Computed values

## Si7C4Ge3 (Imm2, no. 44)
DFT (PBEsol) results
longest distance from Ge to its first shell of neighbours: 2.343 Å

## α-Al2O3, external pressure of 3 GPa
DFT (PBEsol) results
volume: 8.5 Å³ per atom
lab value: Al2O3 (R-3c) at ambient pressure: volume = 8.47 Å³/atom (300 K, diffraction)

## Sb2Te3, sheet, +0.5% biaxial strain in its plane
DFT (PBE) results
calculated smallest direct gap: 0.958 eV

## Sr2LaNbO6 (P4/mmm, no. 123)
SevenNet-0 (machine-learned potential) results
lowest optical phonon at the zone centre (negative if imaginary): -279.1 cm⁻¹

## NaLaHf2O6 (I-42m), +2% biaxial strain in the (110) plane
DFT (r2SCAN) results
calculated band gap: 4.37 eV

## Cu3Au3Sn2 (Amm2, no. 38)
WC results
calculated band gap: 0.00 eV

## Mo2Re2S7Se (P3m1, no. 156), under biaxial strain of +4.5% in the (0001) plane
PBE+D3(BJ) results
density of states within about 0.4 eV of the Fermi level: 0.462 states/eV per atom
energy relative to the unstrained cell: 35.99 meV/atom
mean in-plane stress, positive in tension: 7.181 GPa

## SnGeSi2O8 (P1, no. 1), under biaxial strain of -0.5% in the (001) plane
rigid-ion Morse (force field) results
volume: 16.4 Å³ per atom